DFT results

Calculations on Ag1 Ga1 [Pmmn, No. 59] with r2SCAN+rVV10 yield a bulk modulus B0 of 94 GPa.

Calculations on Mg3 Pt1 [P6_3/mmc, No. 194] with r2SCAN meta-GGA yield a cell volume per atom of 18.9 Å³/atom. In experiments on it, the volume is 18.87 Å³/atom (diffraction).

With r2SCAN meta-GGA, we obtain for B3 Ir2 [P6_3/mmc, No. 194] a cell volume per atom of 10.2 Å³/atom.

Calculations on a Ba2 Ir1 Ni1(001) slab [Amm2, No. 38] (spin-restricted) with DFT-LDA yield a surface energy of 0.36 J/m2.

Calculations on wurtz-stannite Cu2CdSiSe4 with r2SCAN meta-GGA yield a high-frequency dielectric constant ε∞ (r2SCAN) of 7.97.

Calculations on a Ca8 Nb1 O38 Ta11(10-1) slab [P2, No. 3] with r2SCAN meta-GGA yield a surface energy of 1.03 J/m2.

With r2SCAN meta-GGA, we obtain for wurtzite InP [P63mc] a flatness of the crystal's equilibrium form of 1 and an average surface energy of the equilibrium crystal shape of 0.70 J/m2. Experimentally, InP (F-43m) has a surface energy of 0.86 J/m² ((110) face, fracture surface energy).

Calculations on a B2 Ta2 W1(110) slab [P4/mbm, No. 127] with r2SCAN meta-GGA yield a surface energy of 3.78 J/m2.

With r2SCAN+rVV10, we obtain for ZrCuSiAs-type LaZnAsO a mass density of 6.54 g/cm³, an energy relative to the most stable decomposition products of -135 meV per atom and an E_coh per atom of 5.06 eV/atom.

With HSE06 hybrid DFT, we obtain for orthorhombic TbCrO3 (remark: 4f moments left out) a net magnetization of 0.00 μ_B/atom.

Calculations on S6 Sc5 [C2/m, No. 12] with RPBE (remark: +1.16 eV on another face) yield a N adsorption energy (RPBE) of 0.84 eV.

With HSE06 with spin-orbit coupling where it matters, at 300 K, we obtain for defect chalcopyrite ZnAl2Se4 a valence-band DOS effective mass md* from HSE06 of 1.89 m_e.

Calculations on the V_O defect in Lu1 Nd1 O3 [Pnma, No. 62] with r2SCAN, against HSE06's band edges (remark: 4f levels left out) yield a thermal ionisation energy of the V_O donor to the conduction band of 2.26 eV, a depth ΔE of the deepest defect level from the closer of Ec and Ev of 3.02 eV and an energy of the defect's acceptor level (E_VBM = 0) of 5.23 eV.

Calculations on As2 Se2 Te1 [C2/m, No. 12] with r2SCAN meta-GGA yield a high-frequency dielectric constant ε∞ (r2SCAN) of 17.57.

With r2SCAN+rVV10, we obtain for an O6 Sr3 W1(0001) slab [R-3, No. 148] (remark: may be polar) a surface energy of 1.65 J/m2.

Calculations on Li2C2N8·2H2O [P-1, No. 2] with r2SCAN+D4 yield a computed Eg of 4.63 eV.